First-principles data

Q: What does DFT-HSE06 give for LuBS3 [Pna21]?
A: The calculated bandgap is 3.18 eV.

Q: What does DFT-r2SCAN give for PtRhNb [#62] (without spin polarization)?
A: The theoretical density is 13.94 g/cm3, the cohesive energy (E_coh) is 6.46 eV/atom and the DOS at the Fermi level is 0.80 per eV per atom.

Task: estimate the r2SCAN+U result for FeTlBr3 [#62].
Answer: maximum atomic magnetic moment μ_max 3.62 Bohr magnetons, magnetization 0.00 T and lowest energy among non-FM spin configurations, referenced to FM -1 meV per magnetic atom

Task: estimate the DFT-PBE result for GdKO2 [#166].
Answer: theoretical density 5.57 g/cm3, energy above the convex hull of competing phases -140 meV/atom and cohesive energy (E_coh) 5.38 eV/atom
When it is measured, the density is 5.73 g/cm³ (α-NaFeO2 type, X-ray density).

Q: What does DFT-HSE06 give for Rb2CuInCl6 [P-3m1]?
A: The calculated bandgap is 2.86 eV.

Q: What does DFT-r2SCAN give for FePd2Pt [P4/mmm]?
A: The net magnetization is 1.15 Bohr magnetons per atom.

Task: estimate the r2SCAN+U result for Mn5Li4O12 [#5] (remark: the magnetic order is undecided).
Answer: maximum atomic magnetic moment μ_max 2.68 Bohr magnetons and magnetization 0.89 T

Q: What does DFT-PBE give for lithium tetraselenophosphate [#31]?
A: The volume is 23.6 Å³ per atom.

Task: estimate the DFT-PBE result for cubic dysprosium dihydride.
Answer: theoretical density 7.76 g/cm3 and DOS at the Fermi level 0.23 per eV per atom
Experiment gives it a density of 7.76 g/cm³ (fluorite).

Q: What does r2SCAN+U give for Cu3CrF12 [R-3]?
A: The net magnetization is 0.00 Bohr magnetons per atom.

Q: What does r2SCAN+U give for lithium iron dioxide [#92]?
A: The maximum atomic magnetic moment μ_max is 3.71 Bohr magnetons, the magnetization is 0.00 T and the lowest energy among non-FM spin configurations, referenced to FM is -262 meV per magnetic atom.
In experiments on LiFeO2 (tetragonal, I41/amd), the ordered moment is 4.5 μB (for Fe, 77 K).

Q: What does DFT-PBE give for BeLiNaCl4 [#40]?
A: The net magnetization is 0.00 Bohr magnetons per atom.

Q: What does DFT-r2SCAN give for CaO6 [I-42d]?
A: The maximum atomic magnetic moment μ_max is 0.31 Bohr magnetons, the magnetization is 0.00 T and the lowest energy among non-FM spin configurations, referenced to FM is -6 meV per magnetic atom.

Q: What does r2SCANh give for Ba2H3Cl [P-3m1]?
A: The calculated bandgap is 3.12 eV.

Q: What does DFT-r2SCAN give for Fe2BeGe2 [Pnma]?
A: The shear modulus is 77 GPa and the E-modulus is 190 GPa.

Task: estimate the DFT-HSE06 result for PbBeGeO4 [Cm].
Answer: calculated direct gap Eg^dir 5.23 eV

Q: What does DFT-HSE06 give for lutetium oxide chloride [#12]?
A: The calculated bandgap is 6.13 eV.

Q: What does DFT-PBE give for MgZrBi [P4/nmm]?
A: The volume is 24.8 Å³ per atom.

Q: What does r2SCAN+U+rVV10 give for sodium hexachloromolybdate(III) [#163] (remark: the magnetic order is undecided)?
A: The net magnetization is 0.30 Bohr magnetons per atom.

Task: estimate the DFT-r2SCAN result for Na2(N3)I [P21/c].
Answer: calculated bandgap 4.38 eV

Q: What does r2SCAN+rVV10 give for GaCu5Mn2As2 [#139]?
A: The formation energy per atom is -0.20 eV/atom.

Q: What does DFT-r2SCAN give for ReCr2O6 [#136]?
A: The volume is 10.2 Å³ per atom.
As measured, ReCr2O6 (P42/mnm) has a volume of 10.22 Å³/atom (diffraction).

Task: estimate the DFT-HSE06 result for Co2In2Cr7S16 [R3m].
Answer: net magnetization 0.89 Bohr magnetons per atom

Q: What does DFT-r2SCAN give for Os2YSi2 [#139]?
A: The formation energy per atom is -0.78 eV/atom.